First-principles data

DFT-r2SCAN gives cesium hexafluorobromate(V) in R3̄ a first moment of the normalized cesium partial phonon density of states of 55 cm^-1, a first moment of the normalized bromine partial phonon density of states of 284 cm^-1 and a first moment of the normalized fluorine partial phonon density of states of 234 cm^-1.
r2SCAN+rVV10 and r2SCAN gives W₃MoTe₄Se₄ in P3m1 an elastic constant C11 of 168 GPa, an elastic constant C12 of 34.7 GPa, an elastic constant C13 of 11.3 GPa, an elastic constant C33 of 46.4 GPa, an elastic constant C44 of 17.0 GPa and an elastic constant C14 of 0.0 GPa.
DFT-r2SCAN gives wurtzite-stannite Cu₂HgSiS₄ an elastic constant C11 of 122 GPa, an elastic constant C12 of 61.6 GPa, an elastic constant C13 of 53.7 GPa, an elastic constant C22 of 115 GPa, an elastic constant C23 of 49.8 GPa and an elastic constant C33 of 154 GPa.
PBEsol+U gives kusachiite (bismuth cuprate) (remark: without LO-TO splitting) a highest-frequency Γ mode without LO–TO splitting of 554 cm^-1. As measured, Bi2CuO4 (P4/ncc) has a highest zone-centre phonon of 589 cm⁻¹ (film, 700 nm, 295 K, Raman).
r2SCAN+rVV10 predicts that K2SiAs2 in Ibam (at 300 K) has a lattice thermal conductivity along the a axis within a single 100 nm grain of 0.94 W/m·K, a grain-interior phonon thermal conductivity parallel to b at 100 nm grain size of 0.75 W/m·K and a lattice thermal conductivity along the c axis within a single 100 nm grain of 2.4 W/m·K.
DFT-r2SCAN predicts that LaBiO₄ in P2₁/c has a vib. free energy (50 K) of 55 meV per atom, a vib. free energy (100 K) of 53 meV per atom, a vib. free energy (200 K) of 41 meV per atom, a vib. free energy (298 K) of 21 meV per atom, a vib. free energy (600 K) of -79 meV per atom and a vib. free energy (1000 K) of -269 meV per atom.
HSE06+SOC predicts that Sr2Bi2O2Se3 in C2/m has a Seebeck coefficient along the maximum-conductivity direction at zero doping and T = 600 K of -485 μV K⁻¹, a Seebeck coefficient along the maximum-conductivity direction at zero doping and T = 900 K of -285 μV K⁻¹, a thermopower S at 600 K (undoped, direction of second-highest electrical conductivity) of 874 μV K⁻¹, a thermopower S at 900 K (undoped, direction of second-highest electrical conductivity) of 679 μV K⁻¹, a thermopower S at 600 K (undoped, direction of third-highest electrical conductivity) of 1126 μV K⁻¹ and a thermopower S at 900 K (undoped, direction of third-highest electrical conductivity) of 821 μV K⁻¹.
HSE06+SOC predicts that MgHgCd₂Se₄ in I4̄2m has a 900 K conductivity-to-relaxation-time ratio (undoped) of 0.00050 ×10¹⁸ per Ω m s.
DFT-r2SCAN gives Cs₃NpO₄(OH)₂·3H₂O in C2/c an rms vibrational amplitude of cesium along a single axis at T = 0 K of 0.049 Å, an rms vibrational amplitude of neptunium along a single axis at T = 0 K of 0.034 Å, an rms vibrational amplitude of oxygen along a single axis at T = 0 K of 0.076 Å and an rms vibrational amplitude of hydrogen along a single axis at T = 0 K of 0.139 Å.
DFT-r2SCAN predicts that AgCuPO4 in P21/c (at 300 K) has a phonon thermal conductivity of 1.2 W/m·K, a κ_lat without phonon-isotope scattering of 1.2 W/m·K, a lattice thermal conductivity of a polycrystal with 100 nm grains of 1.1 W/m·K, a lattice thermal diffusivity of 0.46 mm²/s, a C_V of 2.55 MJ/(m³ K) and an anharmonic phonon linewidth as a percentage of phonon frequency (weighted by heat capacity) of 5.3.
DFT-r2SCAN predicts that O3-NaVS₂ in R3̄m has a r.m.s. amplitude of thermal vibration of Na along the c-axis at T = 298 K of 0.114 Å, a Na RMS displacement ⊥ c at 298 K of 0.121 Å, a r.m.s. amplitude of thermal vibration of V along the c-axis at T = 298 K of 0.091 Å, a V RMS displacement ⊥ c at 298 K of 0.090 Å, a r.m.s. amplitude of thermal vibration of S along the c-axis at T = 298 K of 0.088 Å and a S RMS displacement ⊥ c at 298 K of 0.086 Å.
DFT-r2SCAN predicts that La₅O₂NS₄ in C2/m (at 300 K) has a median group velocity of heat-carrying phonons along the direction of highest thermal conductivity of 1.8 km s⁻¹ and a median lifetime of heat-carrying phonons along the direction of highest thermal conductivity of 10 ps.